{"formula": "monoclinic ordered Ge0.5Si0.5O2", "sg": "P2_1", "case": "(001)-plane biaxial strain: +3%", "xc": "DFT (LDA)", "computed smallest direct gap [eV]": 4.125}
{"formula": "cubic SnNi2Ru", "sg": "Fm-3m", "xc": "DFT-PBE", "density of states within about 0.2 eV of the Fermi level [states/eV per atom]": 1.306, "mean Fermi velocity [10⁵ m/s]": 1.539}
{"formula": "Pb3Ti2SnO9", "sg": "Pm", "case": "+1.5% biaxial strain in the (001) plane", "xc": "DFT (r2SCAN)", "volume [Å³/atom]": 13.3}
{"formula": "tetragonal TiInSrO4", "sg": "I4mm", "case": "5 GPa", "xc": "DFT-PBEsol", "computed band gap [eV]": 0.00}
{"formula": "zinc-blende indium phosphide", "sg": "F-43m", "case": "(001)-plane biaxial strain: +1%", "xc": "DFT-PBE", "volume [Å³/atom]": 26.7, "experiment": "unstrained InP (F-43m): volume 25.03 Å³/atom (diffraction)"}
{"formula": "β-gallium oxide", "sg": "C2/m", "case": "(010)-plane biaxial strain: +1.5%", "xc": "MACE-MPA-0 (machine-learned potential)", "volume [Å³/atom]": 11.2, "experiment": "unstrained Ga2O3 (C2/m): volume 10.44 Å³/atom (273 K, diffraction)"}
{"formula": "cubic PtVSi", "sg": "F-43m", "xc": "DFT (LDA)", "density of states within about 0.2 eV of the Fermi level [states/eV per atom]": 0.863, "mean Fermi velocity [10⁵ m/s]": 1.746, "spin polarisation near the Fermi level [%]": 86.31, "largest spin moment on one atom [μB]": 0.909}
{"formula": "cubic thorium monocarbide", "sg": "Fm-3m", "case": "same cell size and shape as ThN", "xc": "DFT (r2SCAN)", "elastic constant C44 [GPa]": 77.53, "Poisson's ratio (Hill average)": 0.304, "longitudinal speed of sound in a polycrystal [km/s]": 5.094, "transverse speed of sound in a polycrystal [km/s]": 2.705, "elastic Debye temperature [K]": 348.1, "experiment": "unstrained ThC (Fm-3m): Debye temperature 262 K (calorimetric, heat capacity)"}
{"formula": "orthorhombic CrWNb2N4", "sg": "Amm2", "case": "(001)-plane biaxial strain: -2%", "xc": "DFT-PBEsol", "longest distance from N to its first shell of neighbours [Å]": 2.200, "strain normal to the (001) plane [%]": 1.161}
{"formula": "Zr3Si3N8", "sg": "R3", "xc": "DFT (r2SCAN)", "lattice constant a [Å]": 9.243, "lattice constant c [Å]": 6.717, "density [g/cm³]": 4.712, "mean distance to the nearest neighbour [Å]": 1.802, "shortest distance from N to its first shell of neighbours [Å]": 1.699, "longest distance from N to its first shell of neighbours [Å]": 1.976}
{"formula": "rhombohedral ordered In0.5Ga1.5O3", "sg": "R3", "case": "uniaxial strain ε = +2.4% along [0001]", "xc": "HSE06@PBE", "computed band gap [eV]": 3.31, "experiment": "In0.5Ga1.5O3 (alloy): band gap 4.55 eV (PLD film)"}
{"formula": "cubic cesium calcium hydride", "sg": "Pm-3m", "case": "(111)-plane biaxial strain: +1%", "xc": "r2SCAN+D4", "lowest optical phonon at the zone centre (negative if imaginary) [cm⁻¹]": 113.5, "mean electronic relative permittivity": 3.215, "long-wavelength refractive index (mean over directions)": 1.793, "birefringence (extraordinary less ordinary index)": 0.000}
{"formula": "rhombohedral WNb4CN4", "sg": "R3m", "xc": "PET-OMat-S (machine-learned potential)", "lowest optical phonon at the zone centre (negative if imaginary) [cm⁻¹]": 78.48}
{"formula": "rhombohedral ordered Bi2S1.5Te1.5", "sg": "R3m", "case": "(0001)-plane biaxial strain: +0.5%", "xc": "PBE+D3(BJ)", "strain normal to the (0001) plane [%]": -0.568}
{"formula": "tetragonal SnBa3S5", "sg": "I4/mcm", "case": "+3% equibiaxial strain in (001), other strain components zero", "xc": "DFT-PBEsol", "hole mass (harmonic mean over directions) [m_e]": 0.769, "energy relative to the unstrained cell [meV/atom]": 11.54, "mean in-plane stress, positive in tension [GPa]": 2.121}
{"formula": "tetragonal bismuth scandate", "sg": "P4mm", "case": "16 GPa", "xc": "MACE-MPA-0 (machine-learned potential)", "volume [Å³/atom]": 12.9, "experiment": "BiScO3 (C2) at ambient pressure: volume 13.73 Å³/atom (diffraction)"}